DFT results

compound & symmetry & system & functional & result & experiment \\
\hline
InAlSb2 & I-42d & - & HSE06 hybrid DFT & calculated smallest direct gap 1.33 eV & - \\
sodium pyrosilicate & P1 & - & HSE06 hybrid DFT & calculated smallest direct gap 5.32 eV & - \\
FeF3 & P63/mcm & - & r²SCAN+U & calculated smallest direct gap 3.57 eV & - \\
LiYTeSe & C2/m & - & HSE06 hybrid DFT & calculated smallest direct gap 2.10 eV; density ρ 4.54 g/cm³ & - \\
sodium nitrate & P6$_{3}$/mmc & - & r2SCAN meta-GGA & calculated smallest direct gap 3.02 eV & - \\
(C$_{3}$H$_{3}$N$_{3}$)$_{2}$(I$_{2}$) & C2/m & - & HSE06 hybrid DFT & calculated smallest direct gap 3.71 eV & - \\
Tl3AsS4 & I-43m & - & GGA-PBE & calculated smallest direct gap 1.63 eV & Tl3AsS4 (Pnma): band gap 1.8 eV \\
germania & R3 & - & HSE06 hybrid DFT & calculated smallest direct gap 5.84 eV; density ρ 3.19 g/cm³ & GeO2 (rutile, P42/mnm): band gap 4.68 eV (10 K, optical absorption); GeO2 (α, tetragonal, P42/mnm): density 6.239 g/cm³ (293 K) \\
GaCrS3 & Pnma & - & GGA-PBE & calculated smallest direct gap 1.52 eV & - \\
YHfO2N & Cm & - & HSE06 hybrid DFT & calculated smallest direct gap 4.46 eV & - \\
NaSr2LaSe4 & Cmmm & - & HSE06 hybrid DFT & calculated smallest direct gap 3.01 eV & - \\
SrCuSF & P4/nmm & - & HSE06 hybrid DFT & calculated smallest direct gap 2.81 eV; density ρ 4.93 g/cm³; energy above the lowest-energy combination of other phases -20 meV per atom & band gap 3.1 eV \\
potassium copper titanium sulfide (K$_{2}$Cu$_{2}$TiS$_{4}$) & P4$_{2}$/mcm & - & HSE06 hybrid DFT & calculated smallest direct gap 2.80 eV & band gap 2.04 eV (optical absorption) \\
Na2AuAs & Cmcm & - & r2SCAN meta-GGA & calculated smallest direct gap 0.61 eV & - \\
Ni$_{7}$In$_{2}$Si$_{8}$O$_{26}$ & P1 & - & r²SCAN+U & calculated smallest direct gap 3.68 eV & - \\
double perovskite barium indium niobate & - & - & HSE06 hybrid DFT & calculated smallest direct gap 5.25 eV; density ρ 6.76 g/cm³; energy above the lowest-energy combination of other phases -55 meV per atom & - \\
ferric vanadate & Cc & - & r²SCAN+U & calculated smallest direct gap 2.92 eV & FeVO4 (phase I, P-1): band gap 2.1 eV \\
Ba2OsO6 & Fm-3m & - & GGA-PBE & calculated smallest direct gap 1.17 eV & - \\
cesium cobalt manganese selenide (Cs$_{2}$CoMn$_{2}$Se$_{4}$) & C222 & - & GGA-PBE & calculated smallest direct gap 0.57 eV & - \\
mercury gallium chloride (HgGaCl$_{4}$) & C2/m & - & HSE06 hybrid DFT & calculated smallest direct gap 4.09 eV & - \\
BaClF & F-43m & - & r²SCAN0 & calculated smallest direct gap 8.70 eV; density ρ 3.93 g/cm³; energy above the lowest-energy combination of other phases 270 meV per atom & BaClF (tetragonal, P4/nmm): density 4.51 g/cm³ (291 K) \\
CsNaSnSeS & Pnma & - & HSE06 hybrid DFT & calculated smallest direct gap 1.11 eV & - \\
sodium bismuth sulfide & Fd$\bar{3}$m & - & GGA-PBE & calculated smallest direct gap 1.89 eV & NaBiS2 (alloy, Fm-3m): band gap 1.4 eV (nanostructure, optical absorption) \\
InSnGeTe & R$\bar{3}$m & - & HSE06 hybrid DFT & calculated smallest direct gap 0.52 eV & - \\
rubidium silver niobium sulfide (Rb$_{2}$AgNbS$_{4}$) & Fddd & - & HSE06 hybrid DFT & calculated smallest direct gap 3.16 eV & - \\
calcium lead tin oxide (Ca$_{2}$Pb$_{6}$Sn$_{11}$O$_{30}$) & R$\bar{3}$ & - & r²SCAN+rVV10 & calculated smallest direct gap 0.66 eV & - \\
yttrium copper telluride (YCuTe$_{2}$) & P3m1 & - & HSE06 hybrid DFT & calculated smallest direct gap 2.19 eV; density ρ 5.93 g/cm³; energy above the lowest-energy combination of other phases 19 meV per atom & - \\
cadmium selenite & P2$_{1}$3 & - & HSE06 hybrid DFT & calculated smallest direct gap 4.63 eV & - \\
cesium nitrate & R$\bar{3}$m & non-spin-polarized & r²SCAN+rVV10 & calculated smallest direct gap 3.63 eV & - \\
Ag2IBr & Pna21 & - & HSE06 hybrid DFT & calculated smallest direct gap 2.46 eV & - \\
BaBiO2I & Cmcm & - & HSE06 hybrid DFT & calculated smallest direct gap 4.20 eV; density ρ 6.55 g/cm³ & - \\
lead magnesium chloride (PbMg$_{2}$Cl$_{6}$) & P$\bar{3}$1m & - & r²SCAN+rVV10 & calculated smallest direct gap 4.17 eV & - \\